| crystal | symmetry | system | theory | remark | volume [A^3/atom] | experiment |
|---|---|---|---|---|---|---|
| wurtzite-derived MoN4Zn3 | - | - | vdW-DF-cx | - | 12.2 | volume 12.33 Å³/atom (295 K, diffraction) |
| tetragonal FeMg3Sc2 | P4/mmm, #123 | - | LAK | - | 20.6 | - |
| trigonal LaLuO6Y2 | P3m1, #156 | - | MACE-MPA-0 (machine-learned potential) | - | 14.2 | - |
| Cd2MgZn3S2Se4 | P1 | - | r²SCAN | - | 24.1 | - |
| cubic CuHfMnRh | F-43m, #216 | - | PET-OMat-S (machine-learned potential) | - | 15.6 | - |
| Rb2PdF5 | P4/mmm | at 7.5 GPa | LDA | - | 14.7 | - |
| tetragonal Co4CuZr5 | P4/mmm, #123 | - | SG4 | - | 15.7 | - |
| orthorhombic AuNi2Zn | Cmmm, #65 | - | PBEsol | - | 12.7 | - |
| cubic AsCu3S4 | P-43m, #215 | +3% biaxial strain parallel to (111) | mBEEF | - | 19.2 | unstrained AsCu3S4 (Pmn21): volume 18.46 Å³/atom (diffraction) |
| rhombohedral caesium hexachloroniobate(V) | R-3m, #166 | - | WC | - | 33.4 | - |
| post-perovskite calcium tin oxide | - | -2% uniaxial strain parallel to [100] | r2SCAN+D3(BJ)-ATM | - | 11.9 | unstrained CaSnO3 (Pm-3m): volume 10.97 Å³/atom (diffraction) |
| rhombohedral potassium niobium oxide | R3m, #160 | - | HSE12 | - | 12.9 | KNbO3 (P4mm): volume 12.98 Å³/atom (diffraction) |
| rhombohedral CuInSe2 | R-3m, #166 | - | r²SCAN | - | 26.4 | CuInSe2 (I-42d): volume 24.29 Å³/atom (diffraction) |
| ilmenite-type zinc metagermanate | R-3, #148 | -1.2% biaxial strain parallel to (0001) | PBEsol | - | 9.8 | - |
| rhombohedral Al3In2N5 | R-3m, #166 | +2% uniaxial strain parallel to [11-20] | PBEsol | - | 10.1 | - |
| monoclinic AgCdKS2 | P2/c, #13 | - | LDA | - | 24.2 | - |
| monoclinic Ca3Ge4Sr | Cm, #8 | +1% uniaxial strain parallel to [100] | PET-OMAD-S (machine-learned potential) | - | 25.2 | - |
| tetragonal InNbSc | I4mm, #107 | - | PBEsol | - | 20.2 | - |
| monoclinic LaO2 | C2/m, #12 | - | LDA | - | 14.7 | - |
| Sr2Cu2Ga | Immm | - | PBEsol | - | 23.0 | - |
| tetragonal AgGe2Zr | P4/nmm, #129 | - | PBEsol | - | 17.5 | - |
| trigonal Al2As2InN | P3m1, #156 | - | PBEsol | doubtful: it relaxed to a cell whose proportions differ from the given one's by over 8% | 20.0 | - |
| Sr2AgAu4Sb3 | P-4m2 | - | HSE06 | - | 24.9 | - |
| tetragonal As2GaIn2Sb | I-4m2, #119 | - | PBEsol | - | 28.3 | - |
| trigonal AuIn2Pd | P-3m1, #164 | - | HSE06 | - | 21.4 | - |
| tetragonal AuInPd2 | P4/mmm, #123 | - | LAK | - | 18.0 | - |
| tetragonal Cd2CsGaSe4 | I-42m, #121 | - | r2SCAN+D3(BJ)-ATM | - | 29.1 | - |
| cubic CoIrMnPb | F-43m, #216 | at a pressure of 12 GPa | SevenNet-0 (machine-learned potential) | - | 14.7 | - |
| trigonal Al2O6SnZn | P-3m1, #164 | +0.8% biaxial strain parallel to (0001) | r2SCAN+D3(BJ) | - | 11.1 | - |
| Sr2PtPd3 | R-3m | - | PBEsol | - | 19.5 | - |
| monoclinic Ba2BrN2 | C2/c, #15 | -1.6% uniaxial strain parallel to [100] | r²SCAN | - | 24.9 | - |
| Ga8P4As3Sb | P3m1 | - | GFN1-xTB (tight binding) | - | 23.8 | - |